First-principles data

r²SCAN predicts that a neutral P vacancy (site 3 of 6) in GaAl5P6 in P1 (48-atom cell) has a calculated max. energy gap near EF of 1.231 eV and a calculated energy gap between occupied and unoccupied states of 0.000 eV.
GGA-PBE gives the (010) surface of TaNb in Cmmm (11.6 Å film) a calculated bandgap of 0.0 eV.
GGA-PBEsol gives the (100) surface of TiO2(B) in C2/m (5.9 Å film) a CBM depth below vacuum of 4.6 eV. Experimentally, TiO2 (rutile, P42/mnm) has an electron affinity of 3.9 eV (approximate).
PBE+D3(BJ) gives the (100) face of ordered Ga0.6Al0.4Sb in I-4m2 (6.6 Å thick layer) an E_vac − E_VBM of 4.6 eV.
GGA-PBE gives AlSc2N3 in Immm a lattice parameter a of 3.085 angstrom, a cell parameter along the b axis of 4.466 angstrom and a c of 9.237 angstrom.
PBE+rVV10L predicts that NbMoSe4 in Pmma (remark: doubtful) has a density of states within about 0.4 eV of the Fermi energy of 0.492 states/eV per atom.
PW91 gives A15 Nb3Al in Pm-3n an E_form of -0.2 eV atom⁻¹. Experimentally, it has a formation enthalpy of -77 kJ/mol, or -0.2 eV/atom (powder, 298 K, Knudsen effusion vapour pressure).
HSE06@PBE predicts that ordered Si0.75Ge0.25O2 in C2 has a calculated bandgap of 6.7 eV.
GGA-PBEsol gives InGa5Al2P8 in I-4 an E_form of -0.4 eV atom⁻¹.
GGA-PBE predicts that the (11-20) face of indium mononitride (5.4 Å thick layer) has an avg. NN distance rNN of 2.114 angstrom, a z_max − z_min of the slab's atomic positions of 3.673 angstrom and a separation of the closest pair of atoms of 2.086 angstrom.
LDA predicts that the (110) surface of LiAgF2 in Pmn21 (8.5 Å film) (remark: doubtful: it includes the strain energy of another functional's geometry) has a surface formation energy of 0.2 J/m².
LDA predicts that the (10-10) surface of BaCu in P63/mmc (11.7 Å film) (remark: doubtful: it includes the strain energy of another functional's geometry) has a surface formation energy of 0.9 J/m².
GGA-PBE gives the (100) face of NbWO4 in P-42_1m (9.9 Å thick layer) (remark: doubtful) a density of states within about 0.2 eV of the Fermi energy of 0.224 states/eV per atom.
GGA-PBE gives Zn_Ga (site 2 of 3) in Ga3Al4As7 in Cm (1 out of 9) (remark: doubtful) an energy of substitution of 0.7 eV.
rSCAN gives neutral V_Pb (next to 4 Se and 2 Te) in ordered PbSe0.5Te0.5 in P4mm (32-atom cell, μi = μi(pure element)) (remark: doubtful: it includes the strain energy of another functional's geometry) a formation energy E_f of 2.5 eV.
LDA gives a freestanding sheet of beta-gallium monosulfide (4 ML) an E_vac − E_VBM of 5.9 eV. When GaS (P63/mmc) is measured, the ionisation energy is 6.5 eV (ultraviolet photoemission in ultrahigh vacuum).
GGA-PBEsol gives ZnInGaTe4 in C2 an atomic volume of 31 Å^3/atom.
GGA-PBE gives Fe4PbAs in P4mm a net magnetization of 1.6 μ_B/atom.
WC gives neutral V_Ru (site 2 of 3) in Ru5CuAl6 in Cmmm (24-atom cell, μi = μi(pure element)) (remark: doubtful: it includes the strain energy of another functional's geometry) a formation energy E_f of 1.3 eV.
r²SCAN predicts that Ge7Si5 in P1 has a lattice parameter a of 5.568 angstrom, a cell parameter along the b axis of 6.819 angstrom and a c of 7.869 angstrom.
GGA-PBE gives a neutral Ge vacancy (site 4 of 5) in Si6CGe5 in P3m1 (36-atom cell) a density of states within about 0.4 eV of the Fermi energy of 0.228 states/eV per atom.
HSE03 predicts that stannite Cu2MnSnS4 in I-42m has a maximum local spin moment of 4.154 μ_B. Experiment gives it an ordered moment of 4.28 μB (single crystal, for Mn, 2 K, single-crystal neutron diffraction).
GGA-PBE predicts that the (11-20) face of In5NAs4 in R3m (8.5 Å thick layer) has a calculated bandgap of 0.6 eV.
rev-vdW-DF2 predicts that the (110) face of LiPdGa2 in Fm-3m (6.6 Å thick layer) has a density of states within about 0.2 eV of the Fermi energy of 0.394 states/eV per atom.
GGA-PBE gives BeCo in Pm-3m a maximum local spin moment of 0.367 μ_B.
LDA gives the (10-10) face of hcp metallic silver in P6_3/mmc (14.9 Å thick layer) (remark: doubtful: it includes the strain energy of another functional's geometry) a surface formation energy of 1.2 J/m². As measured, Ag (Fm-3m) has a mean surface energy of 1.14 J/m² (crystal-vapour).
PBE+D3(BJ) gives Mg_Li in LiBGeO4 in I-4 (-1.2% biaxial strain in the (001) plane, 1/8 doping) (remark: doubtful: it includes the strain energy of another functional's geometry) an energy of substitution of 1.5 eV.
GGA-PBEsol predicts that the (100) face of PdNiGeSi in Pmn2_1 (3.4 Å thick layer) has a density of states within about 0.2 eV of the Fermi energy of 0.483 states/eV per atom.
GGA-PBE gives a freestanding sheet of MoSTe (remark: doubtful) a CBM depth below vacuum of 3.3 eV.
LDA predicts that the (001) surface of CaMgO4 in P21/c (5.2 Å film) (remark: doubtful: it includes the strain energy of another functional's geometry) has a surface formation energy of 0.9 J/m².
GGA-PBEsol gives neutral V_Al (next to 2 Al and 1 Cu) in Hf2CuAl3 in Cm (36-atom cell, μi = μi(pure element)) a formation energy E_f of 2.4 eV.
GGA-PBE gives ScLaBiFeO6 in R3 (remark: not the ground state; doubtful) a hole effective mass mh* harmonically averaged over directions of 3.479 mₑ.